We ran GGA-PBEsol on neutral V_P (6-fold site) in Sc3Ni4P4 (No. 12) (supercell of 33 atoms) and found that its density of states within about 0.4 eV of the Fermi level is 0.408 states/eV per atom.
We ran r²SCAN on the (11-20) surface of Ta2RuNiSi2 (R3m) (6.1 Å film) and found that its work function is 4.41 eV.
We ran LDA on ordered Ba0.5Ca0.5O (No. 123) and found that its elastic Debye temperature is 411.1 K.
We ran WC on neutral Ge_As (site 4 of 4) in a sheet of GeAs2 (supercell of 48 atoms) and found that its work function is 4.86 eV.
When Sc2RuCo(110) (No. 225) (4.4 Å slab) is calculated with r²SCAN, the mean distance to the nearest neighbour is 2.575 Å, the distance between the film's outermost nuclei is 2.561 Å and the shortest distance between two atoms is 2.568 Å.
We ran GGA-PBEsol on ThSe (Pm-3m) and found that its volume is 23.4 Å³/atom. Experiment gives ThSe (Fm-3m) a volume of 25.35 Å³/atom (diffraction).
When BaAu2 (No. 141) is calculated with N12, the density of states within about 0.2 eV of the Fermi level is 0.389 states/eV per atom.
When Ti2Au2C (R-3m) is calculated with r²SCAN, the calculated band gap is 0.00 eV.
We ran r²SCAN on Au_Pt in Nb2PtSi2 (No. 12) (1/6 substitution) and found that its density of states within about 0.4 eV of the Fermi level is 0.405 states/eV per atom.
When ordered Mg0.5Cd0.25Zn0.25Se(100) (No. 121) (14.8 Å slab) is calculated with TM (remark: doubtful: it includes the strain energy of another functional's geometry), the surface energy is 1.13 J/m2.
When the (100) surface of Sr2AlO4 (I4/mmm) (9.4 Å film) is calculated with BLYP, the work function is 4.43 eV.
When Ga4AlAs4Sb (R3m) is calculated with GGA-PBEsol, the elastic constant C44 is 34.20 GPa, the Poisson's ratio (Hill average) is 0.257, the Vickers hardness (empirical estimate) is 5.678 GPa, the longitudinal speed of sound in a polycrystal is 4.765 km/s, the transverse speed of sound in a polycrystal is 2.725 km/s and the elastic Debye temperature is 313.2 K.
We ran rVV10 on a two-dimensional (2D) nanosheet of HfPt3Se8 (No. 12) (2-layer-thick film) and found that its electron affinity is 5.02 eV.
When AuGa(110) (No. 62) (4.7 Å slab) is calculated with HSE, the calculated band gap is 0.00 eV. Measurements on bulk AuGa (B31, Pnma) find a band gap of 0 eV (a metal, no gap).
When Zr2NiCu(001) (No. 11) (17.8 Å slab) is calculated with vdW-DF3-opt1, the work function is 3.35 eV.
When Ir substituting for Ga in V2GaC (P63/mmc) (1 in 8) is calculated with r²SCAN, the substitution energy is 0.37 eV.
When Ba_Rb in Rb2NiF5 (No. 123) (1/8 substitution) is calculated with HSE (remark: doubtful: it includes the strain energy of another functional's geometry), the substitution energy is -3.61 eV.
We ran r²SCAN+SOC on Mo5B2P (I4/mcm) and found that its density of states within about 0.4 eV of the Fermi level is 0.620 states/eV per atom.
We ran HSE06+D3 on a two-dimensional (2D) nanosheet of BiSb3Se4Te2 (No. 8) (number of layers: 1) and found that its cleavage energy is 0.23 J/m2.
When Sr2Pt3Ga4Sn (No. 115) is calculated with GGA-PBEsol, the density of states within about 0.4 eV of the Fermi level is 0.462 states/eV per atom.
When ScAlO3(010) (No. 11) (9.7 Å slab) is calculated with HSE12s, the calculated band gap is 5.12 eV.
We ran LDA on ZrSb (No. 63) and found that its density of states within about 0.4 eV of the Fermi level is 0.658 states/eV per atom.
We ran GGA-PBEsol on the (010) surface of Pb3SnS4 (C2/m) (8.3 Å film) and found that its electron affinity is 3.43 eV.
When Co_Rh (site 2 of 2) in BaRh2Si2 (No. 14) (12.5% Co doping) is calculated with r²SCAN, the density of states within about 0.4 eV of the Fermi level is 0.322 states/eV per atom.
We ran PET-OMAD-S (machine-learned potential) on a neutral Sn vacancy in SnSi2Ge3 (Cc) (36-atom cell, from the pure elements) and found that its formation energy is 2.34 eV.
When MgSc4PtCu2(10-10) (No. 166) (4.0 Å slab) is calculated with HISS (remark: doubtful: it includes the strain energy of another functional's geometry), the surface energy is 1.42 J/m2.
We ran HSEsol on SrGeV2O8 (No. 12) and found that its calculated smallest direct gap is 5.030 eV.
We ran optB88-vdW on SnZrNb2S8 (No. 10) and found that its density of states within about 0.4 eV of the Fermi level is 0.443 states/eV per atom.
We ran r²SCAN on neutral Zr_Y in YZrN2 (No. 123) (supercell of 32 atoms) and found that its density of states within about 0.4 eV of the Fermi level is 0.247 states/eV per atom.
We ran r²SCAN on Cu10In5B5Se18Br2 (P1) (close pair) and found that its lattice constant a is 10.20 Å, its lattice constant b is 10.47 Å, its lattice constant c is 10.31 Å and its shortest distance between the two Br atoms is 3.438 Å.
When F_O (next to 2 Ti and 1 W) in WTiO4 (No. 119) (12.5% F doping) is calculated with HSE, the density of states within about 0.4 eV of the Fermi level is 0.098 states/eV per atom.
When SrAgTeF(100) (No. 129) (8.6 Å slab) is calculated with GGA-PBEsol, the electron affinity is 2.45 eV.